DFT results

crystal & symmetry & case & theory & result & experiment \\
\hline
cubic Y2O3 & - & - & DFT (PBEsol) & lattice constant a 10.54 Å; density 5.121 g/cm³; mean distance to the nearest neighbour 2.240 Å & a = 10.6 Å (bixbyite, phase in directionally solidified NiO-Y2O3 eutectic, X-ray diffraction), density 5.03 g/cm³ (cubic, theoretical density) \\
chalcopyrite CuAlSe2 & I-42d & - & DFT (PBE) & lattice constant a 5.652 Å; lattice constant c 11.16 Å; density 4.631 g/cm³; mean distance to the nearest neighbour 2.434 Å & a = 5.602 Å (chalcopyrite), density 4.7 g/cm³ (chalcopyrite) \\
monoclinic Ti3Ta4C7 & Cm, #8 & -3% biaxial strain in the (001) plane & DFT (PBEsol) & lattice constant a 13.11 Å; lattice constant b 3.014 Å; lattice constant c 7.698 Å; density 11.15 g/cm³; mean distance to the nearest neighbour 2.114 Å; shortest distance from C to its first shell of neighbours 2.080 Å & - \\
GeSi2N4 & P21/m & -3% biaxial strain in the (001) plane & DFT (PBEsol) & lattice constant a 7.510 Å; lattice constant b 2.876 Å; lattice constant c 7.855 Å; density 4.115 g/cm³; mean distance to the nearest neighbour 1.732 Å; shortest distance from Ge to its first shell of neighbours 1.800 Å & - \\
trigonal MoTiS2Se2 & P3m1, #156 & +1.5% uniaxial strain along [11-20] & PBE+D3(BJ) & lattice constant a 3.289 Å; lattice constant c 24.30 Å; density 5.287 g/cm³; mean distance to the nearest neighbour 2.462 Å; shortest distance from S to its first shell of neighbours 2.397 Å; longest distance from S to its first shell of neighbours 2.432 Å & - \\
Rb2AgFe3F12 & C2/m & - & PBE+U & lattice constant a 12.86 Å; lattice constant b 7.588 Å; lattice constant c 7.465 Å; β of the conventional cell 124.2 ° & - \\
rhombohedral NiBiO3 & R3c, #161 & -0.8% biaxial strain in the (0001) plane & DFT (PBEsol) & lattice constant a 5.380 Å; lattice constant c 13.19 Å; density 9.511 g/cm³; mean distance to the nearest neighbour 2.013 Å; shortest distance from Bi to its first shell of neighbours 2.365 Å; longest distance from Bi to its first shell of neighbours 2.385 Å & - \\
Ti3VO8 & Cm & - & DFT (PBE) & lattice constant a 12.28 Å; lattice constant b 3.762 Å; lattice constant c 6.590 Å; density 3.680 g/cm³; mean distance to the nearest neighbour 1.846 Å; β of the conventional cell 107.1 ° & - \\
orthorhombic MnCdGeO4 & Imma, #74 & -1.2% biaxial strain in the (001) plane & DFT (PBEsol) & lattice constant a 5.948 Å; lattice constant b 6.077 Å; lattice constant c 9.135 Å; density 6.115 g/cm³; mean distance to the nearest neighbour 1.974 Å; shortest distance from O to its first shell of neighbours 1.873 Å & - \\
orthorhombic GaTa2Sc2As & F222, #22 & +1.6% biaxial strain in the (010) plane & DFT (PBE) & lattice constant a 5.366 Å; lattice constant b 8.815 Å; lattice constant c 9.463 Å; density 8.851 g/cm³; mean distance to the nearest neighbour 2.755 Å; shortest distance from As to its first shell of neighbours 2.683 Å & - \\
hexagonal Nb3Te4 & P63/m, #176 & - & r2SCAN meta-GGA & lattice constant a 10.80 Å; lattice constant c 3.667 Å; density 7.068 g/cm³; mean distance to the nearest neighbour 2.807 Å & a = 10.671, c = 3.647 Å (X-ray powder diffraction) \\
rhombohedral Nb3ZrN4 & R-3m, #166 & at 2 GPa & DFT (PBE) & lattice constant a 3.154 Å; lattice constant c 30.70 Å; density 8.022 g/cm³; mean distance to the nearest neighbour 2.216 Å & - \\
monoclinic Cu7InO4 & P2/m, #10 & +1.5% biaxial strain in the (100) plane & DFT (PBE) & lattice constant a 4.314 Å; lattice constant b 6.029 Å; lattice constant c 6.935 Å; density 5.830 g/cm³; mean distance to the nearest neighbour 1.924 Å; shortest distance from Cu to its first shell of neighbours 1.858 Å & - \\
beta-Li3PO4 & - & +1.6% uniaxial strain along [001] & DFT (PBE) & lattice constant a 6.124 Å; lattice constant b 5.262 Å; lattice constant c 4.976 Å; density 2.398 g/cm³; mean distance to the nearest neighbour 1.709 Å; shortest distance from Li to its first shell of neighbours 1.943 Å & Li3PO4 (Pmn21): a = 6.13, c = 4.87 Å (powder X-ray diffraction, on the paper's own axes); unstrained Li3PO4 (lithiophosphate, Pmn21): density 2.46 g/cm³ (measured specific gravity) \\
hexagonal BiCd3NAs2 & P-6m2, #187 & at 4.5 GPa & r2SCAN meta-GGA & lattice constant a 4.290 Å; lattice constant c 10.89 Å; density 6.794 g/cm³; mean distance to the nearest neighbour 2.424 Å; shortest distance from N to its first shell of neighbours 2.376 Å; longest distance from N to its first shell of neighbours 2.477 Å & - \\
trigonal Zn2PCl & P3m1, #156 & -2.4% biaxial strain in the (0001) plane & PBE+D3(BJ) & lattice constant a 3.865 Å; lattice constant c 6.595 Å; density 3.837 g/cm³; mean distance to the nearest neighbour 2.318 Å; shortest distance from Cl to its first shell of neighbours 2.522 Å; longest distance from Cl to its first shell of neighbours 2.522 Å & - \\
W2Se3Te & - & ultrathin sheet, +2.25% uniaxial strain in its plane, at right angles to a shortest lattice vector & DFT (PBE) & lattice constant a 3.367 Å; lattice constant b 5.973 Å; mean distance to the nearest neighbour 2.584 Å; height between the outermost atoms 3.546 Å; shortest distance from W to its first shell of neighbours 2.552 Å; longest distance from W to its first shell of neighbours 2.749 Å & - \\
orthorhombic MoPdS4 & Imma, #74 & - & DFT (PBEsol) & lattice constant a 6.444 Å; lattice constant b 7.213 Å; lattice constant c 9.848 Å; density 4.797 g/cm³; mean distance to the nearest neighbour 2.388 Å & - \\
hexagonal NbFeS4 & P-6m2, #187 & no spin & PBE+D3(BJ) & lattice constant a 3.223 Å; lattice constant c 11.29 Å; density 4.531 g/cm³; mean distance to the nearest neighbour 2.360 Å & - \\
trigonal ReMoS4 & P-3m1, #164 & at 4 GPa & PBE+D3(BJ) & lattice constant a 3.100 Å; lattice constant c 23.10 Å; density 7.090 g/cm³; mean distance to the nearest neighbour 2.384 Å; shortest distance from Mo to its first shell of neighbours 2.384 Å; longest distance from Mo to its first shell of neighbours 2.385 Å & - \\
monoclinic Ga2BaAs2 & P21/c, #14 & at 4.5 GPa & DFT (PBEsol) & lattice constant a 7.216 Å; lattice constant b 9.437 Å; lattice constant c 7.500 Å; density 6.135 g/cm³; mean distance to the nearest neighbour 2.616 Å; shortest distance from As to its first shell of neighbours 2.475 Å & Ga2BaAs2 (P21/c): a = 7.495 Å (single crystal, single-crystal X-ray diffraction, on the paper's own axes); Ga2BaAs2 (phase not stated) at ambient pressure: density 5.53 g/cm³ (200 K, calculated from X-ray cell) \\
trigonal Sn2S3Te & P3m1, #156 & +1.2% biaxial strain in the (0001) plane & PBE+D3(BJ) & lattice constant a 3.792 Å; lattice constant c 23.97 Å; density 5.133 g/cm³; mean distance to the nearest neighbour 2.671 Å; shortest distance from Sn to its first shell of neighbours 2.612 Å; longest distance from Sn to its first shell of neighbours 2.924 Å & - \\
PbGeO3 & Pm-3m & - & DFT (PBEsol) & lattice constant a 3.841 Å; density 9.605 g/cm³; mean distance to the nearest neighbour 2.080 Å; shortest distance from Ge to its first shell of neighbours 1.921 Å; longest distance from Ge to its first shell of neighbours 1.921 Å & PbGeO3 (phase not stated): density 6.54 g/cm³ (single crystal) \\
tetragonal Cu3Ba2LuO6 & P4/mmm, #123 & +2.4% uniaxial strain along [001] & r2SCAN meta-GGA & lattice constant a 3.819 Å; lattice constant c 12.20 Å; density 6.869 g/cm³; mean distance to the nearest neighbour 2.070 Å; shortest distance from Cu to its first shell of neighbours 1.812 Å; longest distance from Cu to its first shell of neighbours 1.916 Å & unstrained Cu3Ba2LuO6 (P4/mmm): a = 3.84, c = 11.841 Å (diffraction) \\
orthorhombic MoCrN2 & Pmm2, #25 & -1% biaxial strain in the (001) plane & DFT (PBE) & lattice constant a 2.703 Å; lattice constant b 2.766 Å; lattice constant c 4.840 Å; density 8.073 g/cm³; mean distance to the nearest neighbour 2.085 Å; shortest distance from Cr to its first shell of neighbours 2.067 Å & - \\
double perovskite MoZnBa2O6 & - & at 4 GPa & DFT (PBE) & lattice constant a 8.113 Å; density 6.616 g/cm³; mean distance to the nearest neighbour 2.137 Å & MoZnBa2O6 (Fm-3m) at ambient pressure: a = 8.103 Å \\
Ga3N2Sb & P3m1 & - & r²SCAN+rVV10 & lattice constant a 3.158 Å; lattice constant c 11.43 Å; density 6.037 g/cm³; mean distance to the nearest neighbour 2.075 Å; shortest distance from N to its first shell of neighbours 1.935 Å; longest distance from N to its first shell of neighbours 1.987 Å & - \\
KLaRu2O6 & I-42m & -1.5% biaxial strain in the (001) plane & r2SCAN meta-GGA & lattice constant a 5.432 Å; lattice constant c 8.078 Å; density 6.634 g/cm³; mean distance to the nearest neighbour 2.088 Å; shortest distance from Ru to its first shell of neighbours 1.962 Å; longest distance from Ru to its first shell of neighbours 2.020 Å & - \\
orthorhombic TiHfSr2O6 & Amm2, #38 & +3% biaxial strain in the (100) plane & DFT (PBE) & lattice constant a 7.860 Å; lattice constant b 5.949 Å; lattice constant c 6.020 Å; density 5.870 g/cm³; mean distance to the nearest neighbour 2.066 Å; shortest distance from Sr to its first shell of neighbours 2.581 Å & - \\
monoclinic VTiO4 & P21/c, #14 & -1.5% biaxial strain in the (001) plane & r2SCAN meta-GGA & lattice constant a 5.335 Å; lattice constant b 4.466 Å; lattice constant c 5.455 Å; density 4.529 g/cm³; mean distance to the nearest neighbour 1.901 Å; shortest distance from O to its first shell of neighbours 1.875 Å & - \\
ZrSnHf2Si4O16 & Immm & -3.6% biaxial strain in the (001) plane & DFT (PBE) & lattice constant a 6.162 Å; lattice constant b 6.331 Å; lattice constant c 12.23 Å; density 6.512 g/cm³; mean distance to the nearest neighbour 1.828 Å; shortest distance from Hf to its first shell of neighbours 2.035 Å & - \\
Th2S3-type Ti2O3 & - & - & DFT (PBE) & lattice constant a 7.876 Å; lattice constant b 2.851 Å; lattice constant c 8.192 Å; density 5.189 g/cm³; mean distance to the nearest neighbour 2.051 Å; shortest distance from Ti to another atom 1.999 Å & a = 7.825, b = 2.851, c = 8.097 Å (powder, X-ray diffraction, on the paper's own axes); Ti2O3 (R-3c): density 4.56 g/cm³ \\